Computed values

zinc-blende ZnSe (F-43m), (110) surface, 4.0 Å film | PBEsol | surface energy σ: 0.34 J/m2 [observed: surface energy 0.6 J/m² ((110) face, fracture energy, fracture experiments)]
AuCoFe$_{2}$ (110) surface (Pmmm, no. 47), 8.7 Å film | LDA | vacuum work function: 5.26 eV
cementite-type Pd$_{3}$P (010) surface, 11.1 Å film | r2SCAN | surface energy σ: 1.33 J/m2
Mg$_{2}$SiGeO$_{6}$ (R3, no. 146) | LDA | aggregate shear-wave velocity V$_{S}$: 5.158 km/s | Debye temperature from elastic constants: 818.5 K
CoFe, (110) film, about 10 Å thick, with Ti for the outermost Fe | PBE | N(E) within ~0.2 eV of E$_{F}$: 0.788 states/eV per atom | degree of spin polarisation around E$_{F}$: -11.12 % | maximum spin magnetic moment on a single atom: 2.774 Bohr magnetons
stannous sulfate (Pnma, no. 62), ultrathin sheet, 1 layer | rev-vdW-DF2 | E$_{vac}$ − E$_{CBM}$: 3.98 eV
CuCo (11$\bar{2}$0) surface (P$\bar{6}$m2, no. 187), 7.4 Å film | PW91 | calculated bandgap: 0.00 eV
ordered Ga$_{0.5}$Al$_{0.5}$Sb (11$\bar{2}$0) surface (R3m, no. 160), 6.6 Å film | r2SCAN | ionization potential: 4.97 eV
BaSi2 (P6/mmm), Y substituting for Ba, 1 in 12 | PBE | N(E) within ~0.4 eV of E$_{F}$: 0.518 states/eV per atom
NiClI (R3m, no. 160), ultrathin sheet, 2 layers | PBE+D3(BJ) | net magnetic moment μ: 0.65 Bohr magnetons per atom
chalcopyrite CuInSe2 (I-42d), (110) surface, 8.2 Å film | PBE | ionization potential: 4.99 eV [observed: CuInSe2 (I-42d): ionisation energy 5.65 eV (single crystal, (011) face, photoelectron spectroscopy)]
TiSn2S4Se2 (Cm) | SevenNet-0+D3(BJ) (machine-learned potential) | ΔE$_{f}$: -0.78 eV per atom
GeSi2N4 (P21/m) | PET-OMAD-S (machine-learned potential) | ΔE$_{f}$: -0.90 eV per atom
ordered W$_{0.5}$Mo$_{0.5}$Se$_{2}$ (Pmmn, no. 59), ultrathin sheet, 4 layers | LDA | calculated direct gap E$_{g}$,dir: 1.250 eV [observed: bulk W0.5Mo0.5Se2 (alloy, P63/mmc): smallest direct gap 1.56 eV (optical absorption at room temperature)]
AgAu (11$\bar{2}$0) surface (P$\bar{6}$m2, no. 187), 5.7 Å film | PBEsol | mean NN distance: 2.737 Å | distance between the top and bottom atomic planes of the slab: 4.166 Å | shortest nearest-neighbor distance: 2.688 Å
Si3CGe2 (P3m1), (11-20) surface, 3.6 Å film | PBEsol | ionization potential: 4.94 eV
Ni$_{2}$V, thin (001)-oriented layer, about 8 Å thick | LDA | calculated bandgap: 0.00 eV
ordered MoS$_{1.5}$Se$_{0.5}$ (P3m1, no. 156), neutral sulfur antisite on the molybdenum site (S$_{\mathrm{Mo}}$) (next to 6 S), 24-atom cell | vdW-DF-C09 (remark: doubtful) | total magnetization of the cell: 0.403 Bohr magnetons | maximum spin magnetic moment on a single atom: 0.075 Bohr magnetons
Tc$_{2}$ThSi$_{2}$ (I4/mmm, no. 139), neutral silicon antisite on the technetium site (Si$_{\mathrm{Tc}}$), under +1.6% of biaxial strain in the (001) plane (on the ordered crystal's own axes), 25-atom cell, from the pure elements | AM05 (remark: doubtful: it includes the strain energy of another functional's geometry) | ΔE$_{f}$: 0.48 eV
4H-carbon (0001) surface, 8.3 Å film, hydrogen-capped | r2SCAN | centre-to-centre vertical distance between the film's highest and lowest atoms other than hydrogen: 6.676 Å | shortest distance between non-H atoms: 1.530 Å
AlBa$_{3}$As$_{3}$ (Cmce, no. 64), neutral lithium interstitial defect (Li$_{\mathrm{i}}$), 28-atom cell, from the pure elements | RPBE (remark: doubtful: it includes the strain energy of another functional's geometry) | ΔE$_{f}$: 0.58 eV
Sr2TiSnO6 (I4/m) | LDA | cell parameter a: 5.531 Å | lattice constant c: 7.967 Å | ρ: 5.966 g cm⁻³ | mean NN distance: 2.072 Å | shortest nearest-neighbor distance: 1.936 Å
Ni$_{3}$RuN (010) surface (C2/m, no. 12), 8.9 Å film | r2SCAN+rVV10 | N(E) within ~0.2 eV of E$_{F}$: 0.882 states/eV per atom
Tl$_{3}$NS$_{3}$ (R3m, no. 160) | PET-MAD-S 1.6 (machine-learned potential) | elastic stiffness constant C$_{44}$: 3.54 GPa | maximum zone-centre vibrational frequency of the computational cell: 662.7 cm⁻¹ | ν$_{H}$: 0.345 | longitudinal acoustic velocity (polycrystalline average): 2.080 km/s | aggregate shear-wave velocity V$_{S}$: 1.013 km/s | Debye temperature from elastic constants: 116.7 K